Calculated properties

Within r²SCAN, LuMn2Ge2 (space group I4/mmm) is found to have a bulk modulus of 82 GPa.
A (103) slab of RbLiO (space group Pnma) was studied in r²SCAN, where its surface energy equals 0.37 J/m2.
Within r²SCAN+rVV10, KMgPO4·6H2O (space group P21) is found to have a density of 1.95 g/cm³, an energy above competing phases of -5 meV/atom and a cohesive energy of 4.07 eV/atom.
KAsF6 (space group R-3) was studied in HSE, where its theoretical band gap equals 8.15 eV.
Within r²SCAN, ordered YTe0.5Se0.5 (space group R3m) is found to have a volume of 26.6 Å³/atom.
A (210) slab of inverse Heusler Fe2CoAl was studied in r²SCAN, where its work function equals 4.28 eV.
ScNiSn (space group Pnma) was studied in r²SCAN, where its volume equals 18.0 Å³/atom. In the lab, it shows a volume of 18.03 Å³/atom (diffraction).
Within r²SCAN, Ba2Ta5O9 (space group P4/mmm) is found to have a volume of 13.3 Å³/atom.
Sr2La2MgMnO8 (space group Pmm2) was studied in r²SCAN, where its density equals 5.92 g/cm³, its energy above competing phases equals -16 meV/atom and its cohesive energy equals 5.94 eV/atom.
Within r²SCAN, ordered ZnGe0.5Si0.5N2 (space group P21) is found to have a density of 5.51 g/cm³, an energy above competing phases of 6 meV/atom and a cohesive energy of 4.46 eV/atom.
Within PBEsol+DMFT at 600 K with a fixed double counting, Cu2Cr3TiS8 (space group R-3m) is found to have a magnetic ions' share of the states at the poorer edge of the gap by DMFT, taken as 0 if there is no gap or a wide band sets it of 0.00 %.
LaMo2O6 (space group P21) was studied in r²SCAN+U, where its bulk modulus equals 131 GPa.
Nd2Zr3O8Cl2 (space group Pbcn) was studied in r²SCAN+rVV10, where its bulk modulus equals 73 GPa.
A (010) slab of Na2PtSe2 (space group Cmc21) was studied in r²SCAN+rVV10, where its surface energy equals 0.63 J/m2.
CdIn2SiAs4 (space group I-4) was studied in r²SCAN, where its shear modulus equals 31 GPa and its Young's modulus equals 79.4 GPa.
Mg3TeSe2 (space group Cc) was studied in r²SCAN+rVV10, where its magnetic moment equals 0.00 μB/atom.
Within r²SCAN, a (10-12) slab of α-Mg3Sb2 is found to have a surface energy of 0.44 J/m2.
Within r²SCAN, Li3Pd2H4 (space group C2/m) is found to have a formation energy of -0.39 eV/atom.
RaMo2TeO9 (space group P21) was studied in GW (G₀W₀@HSE06), where its theoretical band gap equals 5.14 eV.
A (001) slab of Nb3N2 (space group Immm) was studied in r²SCAN, where its work function equals 3.44 eV.
hollandite-type RbCr4O8 was studied in r²SCAN+U, where its volume equals 11.0 Å³/atom. Experimentally, RbCr4O8 (C2/m) has a volume of 11.02 Å³/atom (diffraction).
As2Se5 (space group Fdd2) was studied in r²SCAN, where its volume equals 33.3 Å³/atom.
Within r²SCAN+rVV10, a (111) slab of cubic GeTe is found to have a surface energy of 0.40 J/m2.
The (110) surface of GdCrB4 (space group Pbam) was studied in r²SCAN+rVV10, where its surface energy equals 3.13 J/m2.